Computed values

Crystal & Symmetry & Case & measured & Theory & Remark & Result \\
\hline
SnSi$_{3}$C$_{4}$ & P$\bar{4}$3m, #215 & Al-for-Sn substitution, 1 in every 8 substituted & - & HSE06+D3(BJ) & doubtful & total spin moment m$_{s}$ of the cell 1 μB \\
Hf$_{2}$S$_{2}$SeTe & P3m1, #156 & Zr-for-Hf substitution (6-fold site), 1 in every 8 substituted & - & rVV10 & - & density of states within about 0.4 eV of the Fermi energy 0.215 states/eV per atom \\
BaCu$_{2}$As$_{2}$ & I4/mmm, #139 & Pd-for-Cu substitution, 1 in every 10 substituted & - & LDA & doubtful: it includes the strain energy of another functional's geometry & energy of substitution -0.6 eV \\
Ba$_{3}$ZrTiSnO$_{9}$ & Amm2, #38 & - & - & rigid-ion Morse (force field) & - & mean atomic volume 14 A^3/atom \\
Hf$_{3}$VSe$_{8}$ & C2/m, #12 & sheet, 2 layers thick & - & r²SCAN+rVV10 & doubtful & vacuum work function 5.5 eV \\
(100)-oriented GaAl$_{2}$As$_{3}$ surface & I$\bar{4}$m2, #119 & 10.1 Å thick layer & - & PBE+D3(BJ) & - & conduction band minimum below the vacuum level 4.3 eV \\
IrO2 & P42/mnm & (100) surface, 9.0 Å film & - & PBEsol & - & vacuum work function 6.3 eV \\
2H-WTe$_{2}$ & P6$_{3}$/mmc, #194 & - & - & GLLB-SC & doubtful & CBM effective mass 0.45 m_e \\
(11$\bar{2}$0)-oriented TiSiC$_{2}$ surface & R3m, #160 & 6.3 Å thick layer & - & PBEsol & - & average distance from each atom to its closest neighbor 1.876 angstrom; height difference between the highest and lowest nuclei in the film 4.984 angstrom; shortest interatomic contact 1.810 angstrom \\
TaMoN2 & P-3m1 & (10-10) surface, 7.4 Å film & - & LDA & - & density of states within about 0.2 eV of the Fermi energy 0.389 states/eV per atom \\
alpha-Zr & P6$_{3}$/mmc, #194 & neutral H interstitial defect, relative to the pure elements, supercell of 36 atoms & - & TPSS & doubtful: it includes the strain energy of another functional's geometry & formation energy -0.5 eV \\
(100)-oriented Y$_{2}$AlSi$_{2}$ surface & Immm, #71 & 8.2 Å thick layer & - & r2SCAN & doubtful & density of states within about 0.2 eV of the Fermi energy 0.658 states/eV per atom \\
(11$\bar{2}$0)-oriented Li$_{3}$InGa surface & R3m, #160 & 4.6 Å thick layer & - & PBE & - & calculated energy band gap 0.0 eV \\
(10$\bar{1}$0)-oriented ZnO surface & - & 11.4 Å thick layer & bulk ZnO (P63mc): band gap = 3.2 eV (300 K) & PBEsol+D3(BJ) & - & calculated energy band gap 0.9 eV \\
Cu$_{5}$SbAsO$_{10}$ & P1, #1 & - & - & MACE-MPA-0 (machine-learned potential) & - & formation energy per atom -0.9 eV atom⁻¹ \\
(110)-oriented GaTaO$_{4}$ surface & I4$_{1}$/amd, #141 & 9.1 Å thick layer & - & PW91 & - & conduction band minimum below the vacuum level 4.2 eV \\
(110)-oriented Heusler Ru$_{2}$FeSn surface & - & 8.7 Å thick layer & - & PBEsol & - & average distance from each atom to its closest neighbor 2.565 angstrom; height difference between the highest and lowest nuclei in the film 7.079 angstrom; shortest interatomic contact 2.525 angstrom \\
rhombohedral Bi$_{2}$Se$_{3}$ & R$\bar{3}$m, #166 & sheet, 1 ML & - & PBEsol+D3 & - & valence band maximum below the vacuum level 5.9 eV \\
(0001)-oriented Mn$_{3}$Sn surface & P6$_{3}$/mmc, #194 & 6.4 Å thick layer & - & PBE & - & magnetic moment per atom 1.5 μ_B/atom \\
HfZr$_{3}$Ge$_{4}$Si$_{4}$ & C222, #21 & - & - & PBEsol & - & formation energy per atom -0.6 eV atom⁻¹ \\
As & Cmce, #64 & sheet, 1 ML & bulk As (Cmce): band gap = 0.29 eV (quoted from a scanning tunnelling study) & LDA & - & calculated lowest direct band-gap energy E$_{dir}$ 0.781 eV \\
ReFe3 & P63/mmc & (0001) surface, 8.0 Å film & - & PBEsol & doubtful & density of states within about 0.2 eV of the Fermi energy 1.525 states/eV per atom \\
Ti2PtNiSi2 & P21/m & - & - & MACE-MPA-0 (machine-learned potential) & - & modulus of rigidity (Hill average) 90.73 GPa; VRH Young's modulus 232.9 GPa \\
AuCuSnBi & P3m1 & In substituting for Sn, 1 in 9 & - & PBE & - & energy of substitution 0.0 eV \\
(0001)-oriented D019 WIr$_{3}$ surface & - & 11.0 Å thick layer & - & rev-vdW-DF2 & - & vacuum work function 5.7 eV \\
HgZn$_{7}$Se$_{4}$S$_{4}$ & Pm, #6 & - & - & PBE & - & mean atomic volume 23 A^3/atom \\
Cd$_{2}$Zn$_{2}$S$_{3}$Se & P3m1, #156 & Au-for-Cd substitution (next to 1 S and 3 Se), 1 in every 8 substituted & - & mBJ & doubtful: the moment doesn't fit the electron count, so bands are partly filled on this k-mesh & total spin moment m$_{s}$ of the cell 0.778 μB; maximum spin magnetic moment on a single atom 0.167 μB \\
VNbO4 & Imm2 & (100) surface, 4.0 Å film & - & r²SCAN+rVV10 & - & valence band maximum below the vacuum level 4.7 eV \\
CuO & P6$_{3}$mc, #186 & Ga-for-Cu substitution, 12.5% Ga doping & - & LDA & - & a 3.092 angstrom; unit cell dimension c 5.165 angstrom; average bond length at the dopant site (4 nearest neighbors) 1.859 angstrom; change in average atomic volume 0.802 % \\
SnSeS & P1, #1 & sheet, 1 ML & - & PET-OMAD-S+D3(BJ) (machine-learned potential) & - & formation energy per atom -0.3 eV atom⁻¹ \\
β-Si$_{3}$N$_{4}$ & - & Ge-for-N substitution (site 1 of 2), 1 in every 16 substituted & - & PBEsol & doubtful & total spin moment m$_{s}$ of the cell 0.500 μB; maximum spin magnetic moment on a single atom 0.156 μB \\
B1 HfC & - & - & - & PBE & - & mean atomic volume 13 A^3/atom \\